{"compound": "C₁₆H₁₀O₄S₁₀", "space_group": "P-1", "system": "at 2 GPa", "method": "TPSSh", "calculated E_g (direct) [eV]": 1.278}
{"compound": "In₂Al₆Sb₅As₃", "space_group": "P3m1", "method": "PET-OMAD-S (machine-learned potential)", "atomic volume [A^3/atom]": 28.0}
{"compound": "SrTe₃", "space_group": "P-42₁m", "system": "at 0.5 GPa", "method": "PBEsol", "calculated band gap E_g [eV]": 0.56}
{"compound": "Mn₃Sn", "space_group": "P6₃/mmc", "measured": "ordered moment 3 μB (for Mn, by neutron diffraction)", "method": "HISS", "density of states N(E) averaged over approximately E_F ± 0.2 eV [states/eV per atom]": 0.390, "spin polarization near the Fermi level [%]": -36.87, "maximum local spin moment [μ_B]": 3.781}
{"compound": "Ni₅Cu₇", "space_group": "P3m1", "system": "ε_biax = +1.2% in the (0001) plane", "method": "vdW-DF2", "density of states N(E) averaged over approximately E_F ± 0.4 eV [states/eV per atom]": 0.954, "maximum local spin moment [μ_B]": 0.407}
{"compound": "YScO4", "space_group": "Cm", "system": "-0.5% biaxial strain in the (001) plane", "method": "PBEsol", "atomic volume [A^3/atom]": 11.5}
{"compound": "Zr₆SiSb₂", "space_group": "P-62m", "method": "PET-OMAD-S (machine-learned potential)", "wavenumber of the lowest-lying optical phonon at the Brillouin zone centre (negative if imaginary) [cm-1]": 85.51}
{"compound": "CuCNTe", "space_group": "P6₃mc", "method": "r2SCAN", "orientationally averaged effective hole mass (harmonic average) [m₀]": 0.378, "median optical excitation energy [eV]": 4.865}
{"compound": "HfZrSi₄C₆", "space_group": "Cm", "method": "PBEsol", "E_f [eV per atom]": -0.07}
{"compound": "BaCeCo₂O₆", "space_group": "P4/mmm", "system": "at 6 GPa", "method": "HSE06", "maximum local spin moment [μ_B]": 0.005}
{"compound": "MnFeCo₃Ni₃", "space_group": "C2/m", "method": "r2SCAN", "remark": "doubtful", "bulk elastic modulus [GPa]": 184}
{"compound": "ZrSnSe₄", "system": "atomically thin sheet, both in-plane lattice constants changed by -0.5%", "method": "PET-MAD-S 1.6 (machine-learned potential)", "strain energy [meV atom⁻¹]": 0.502, "mean in-plane stress (σ_xx + σ_yy)/2 (negative in compression) [N/m]": -0.383}
{"compound": "Mn₂CuIn₃", "space_group": "P4/mmm", "method": "MACE-MPA-0 (machine-learned potential)", "bulk elastic modulus [GPa]": 66}
{"compound": "Ge₅Si₅C₄", "space_group": "R3m", "system": "at 4 GPa", "method": "PBEsol", "calculated band gap E_g [eV]": 0.00}
{"compound": "TiIr", "space_group": "P4/mmm", "system": "+1.6% uniaxial strain along [110]", "measured": "unstrained TiIr (phase not stated): band gap 0 eV (a metal, no gap)", "method": "AM05", "calculated band gap E_g [eV]": 0.00}
{"compound": "Ca₃LaNP₂", "space_group": "Immm", "method": "r2SCAN", "m_e* [m₀]": 0.35}
{"compound": "Cd₄ZnSe₅", "space_group": "I-4", "system": "ε_biax = -1.2% in the (001) plane", "method": "PBEsol", "calculated E_g (direct) [eV]": 0.567}
{"compound": "Sc4Ta3NbO16", "space_group": "C2", "method": "PBEsol", "calculated band gap E_g [eV]": 3.39}
{"compound": "FeCo₃Ni₄", "space_group": "Immm", "system": "ε_biax = -0.8% in the (100) plane", "method": "r2SCAN", "magnetic moment per atom [μ_B/atom]": 1.37}
{"compound": "CsRbRhCl4Br2", "space_group": "I-4m2", "method": "HSEsol", "magnetic moment per atom [μ_B/atom]": 0.11}
{"compound": "Pb₂Sn₂SeS₃", "space_group": "Cmmm", "method": "MACE-MPA-0 (machine-learned potential)", "bulk elastic modulus [GPa]": 51}
{"compound": "Mg₂ZrNi₄Ge", "space_group": "P4/mmm", "method": "PBEsol", "atomic volume [A^3/atom]": 13.7}
{"compound": "RhTeCl", "space_group": "C2/m", "system": "[001], [010] shear strain component = +2.4%", "measured": "unstrained RhTeCl (C2/m): band gap 0.7 eV (295 K, transmission EELS excitation onset)", "method": "HSE06+D3", "calculated band gap E_g [eV]": 1.73}
{"compound": "Y₂Zn₂Cu", "space_group": "C2/m", "method": "HISS", "calculated band gap E_g [eV]": 0.00}